First-principles data

Eu6Pb2NF [Fm-3m]; DFT (r2SCAN); shear elastic modulus: 33.3 GPa; E: 80 GPa
Al1 Cl2 F1 [Immm, No. 71]; optB86b-vdW; ΔH<sub>f</sub>: -2.38 eV/atom
Co1 K2 Te2 [Ibam, No. 72]; hybrid DFT (HSE06); calculated band gap E<sub>g</sub>: 2.90 eV
Fe2 Ga1 Li1 [I4/mmm, No. 139]; DFT (r2SCAN); magnetic moment per atom: 1.25 μ_B/atom
Na1 O3 Os1 [Pnna, No. 52]; DFT (r2SCAN); magnetic moment per atom: 0.00 μ_B/atom
TaFe3 [P63/mmc]; DFT (r2SCAN); mean atomic volume: 13.0 Å3/atom
Ni3 S2 Sb2 [C2/m, No. 12]; r²SCAN+rVV10; ΔH<sub>f</sub>: -0.35 eV/atom
F13 Mn4 Tl3 [I4/mmm, No. 139]; DFT (r2SCAN); magnetic moment per atom: 0.00 μ_B/atom
Cd3 Pd2 Y12 [I4/mmm, No. 139]; DFT (r2SCAN); density: 5.58 g/cc; decomposition energy (negative if stable): 43 meV atom⁻¹; E<sub>coh</sub>: 3.92 eV/atom; DOS at the Fermi level: 0.73 per eV per atom
Na1 Pt1 Rb1 Se2 [Cmc2<sub>1</sub>, No. 36]; r²SCAN+rVV10; compression modulus: 34 GPa
La2 Mn1 O6 Pb1 [Fm-3m, No. 225]; r²SCAN+U; mean atomic volume: 14.0 Å3/atom
Ni1 O3 Rb3 [P4<sub>2</sub>nm, No. 102]; DFT (r2SCAN); ΔH<sub>f</sub>: -1.20 eV/atom
anyuiite (AuPb<sub>2</sub>); DFT-PBE; mean atomic volume: 27.0 Å3/atom [observed: volume = 25.13 Å³/atom (diffraction)]
Cl4 Th1 [I4<sub>1</sub>/a, No. 88]; DD-r²SCANH with spin-orbit coupling; difference between the lowest direct and fundamental band gaps (E<sub>dir</sub> − E<sub>g</sub>) in DD-r2SCANH: 0.09 eV
Cu3FeS4 [I-42m]; DFT (r2SCAN); mean atomic volume: 17.6 Å3/atom
H3 Ni1 O3 [R3c, No. 161]; r²SCAN+U+rVV10; site magnetic moment (max.): 1.13 μ_B; volume magnetization μ<sub>0M</sub>: 0.24 T; spin polarization ratio at the Fermi energy (absolute value): 100 %
V2SiC [P63/mmc]; DFT (r2SCAN); density: 5.27 g/cc; E<sub>coh</sub>: 5.99 eV/atom; DOS at the Fermi level: 0.48 per eV per atom
In1 Li1 Ni1 [P6<sub>3</sub>/mmc, No. 194]; a learned potential, on a structure that the potential relaxed and DFT didn't; MLIP-relaxed volume (no DFT relaxation): 15.18 Å3/atom; formation energy from a machine-learning potential on its own relaxed structure without DFT relaxation: -0.213 eV/atom; ML-potential decomposition energy (negative if stable, structure relaxed by the potential and not by DFT): 38 meV atom⁻¹
Cu1 Te2 Y1 [P-3m1, No. 164]; DFT (r2SCAN); mean atomic volume: 28.2 Å3/atom
Li1 Ru1 Sn4 [I4/mcm, No. 140]; rev-vdW-DF2; ΔH<sub>f</sub>: -0.26 eV/atom
MnGe5As2 [P3m1]; DFT (r2SCAN); ΔH<sub>f</sub>: -0.03 eV/atom
ordered BaTe<sub>0.5</sub>Se<sub>1.5</sub> [P2<sub>1</sub>, No. 4]; r²SCAN+rVV10; mean atomic volume: 34.8 Å3/atom
wurtzite MnO [P6<sub>3</sub>mc, No. 186]; DFT-PBE; calculated min. direct gap: 0.17 eV
B1 Be2 N4 P1 [Pmn2<sub>1</sub>, No. 31]; DFT (r2SCAN); density: 3.33 g/cc; decomposition energy (negative if stable): 60 meV atom⁻¹; E<sub>coh</sub>: 5.70 eV/atom